Simulation summary

With r2SCAN meta-GGA, we obtain for wurtzite aluminum nitride an atomic volume of 10.4 Å3/atom. When it is measured, the volume is 10.43 Å³/atom (diffraction).
With PET-MAD-S 1.6 (machine-learned potential), we obtain for PdAg3 (Cmmm, no. 65) an E_form of -0.05 eV atom⁻¹.